Calculated properties

TiMoSe2S2 (space group P-6m2, hexagonal) by LDA -> calculated energy gap 0.00 eV
InN, ε_biax = -0.5% in the (11-20) plane by GFN1-xTB (tight binding) -> volume 17.3 Å³ per atom [experiment: unstrained InN (P63mc): volume 15.39 Å³/atom (diffraction)]
AlN by PBEsol -> Debye temperature from elastic constants 917.4 K [experiment: Debye temperature 1150 K (298 K)]
Ni by PBE -> volume 10.9 Å³ per atom [experiment: volume 10.94 Å³/atom (293 K, diffraction)]
B4N3As (space group Pmm2), +1% biaxial strain in the (100) plane by PBEsol -> d_max from B to its first coordination shell 1.697 Å, out-of-plane strain normal to (100) -0.681 %
layered perovskite K2NiF4, ε_biax = -1.2% in the (001) plane by PBEsol -> maximum site-projected spin moment 1.710 Bohr magnetons, energy relative to the unstrained structure 2.291 meV/atom, average in-plane stress (σxx + σyy)/2 (tensile > 0) -1.527 GPa [experiment: unstrained K2NiF4 (K2NiF4 type, I4/mmm): ordered moment 2 μB (for Ni)]
Al3GaS6 (space group R3) by MACE-MPA-0+D3(BJ) (machine-learned potential) -> K0 103 GPa
NiAs-type BiPt (space group P63/mmc) by PBE -> volume 23.7 Å³ per atom [experiment: volume 22.13 Å³/atom (diffraction)]